compound; space group; method; formation energy [eV/atom]; measured
C15 GdFe2; -; PBE0; 0.09; formation enthalpy = -35 kJ/mol (at 298 K, by solution calorimetry)
PrCOB (Ca4PrO(BO3)3); Cm; r2SCAN0; -3.24; -
monoclinic copper monoxide; -; r2SCAN+rVV10; -0.79; formation enthalpy = -155 kJ/mol (monoclinic, 298 K)
spinel cobalt(II) chromite; -; PBE+U; -2.11; formation enthalpy = -1437.5 kJ/mol, or -2.1284 eV/atom (298.15 K)
La5Ge3; P63/mcm; vdW-DF2; -0.67; -
disodium sulfite (Na2SO3); P-3; r2SCAN+D3; -1.86; formation enthalpy = -260.6 kcal/mol (hexagonal)
wurtzite gallium mononitride; P63mc; PBE; -0.44; formation enthalpy = -37.7 kcal/mol (standard heat of formation extracted from N2 equilibrium pressure curve, equilibrium N2 pressure)
ZrIrSn; P-62c; r2SCAN+rVV10; -0.85; -
KInS2; C2/c; PBE; -0.96; -
BaIn2O4; P21/c; PBEsol; -1.97; -
marcasite chromium diantimonide; -; optB88-vdW; 0.07; -
orthorhombic CaZrO3; Pnma; rev-vdW-DF2; -3.51; formation enthalpy = -1776 kJ/mol (powder, 298.15 K, hydrofluoric acid solution calorimetry)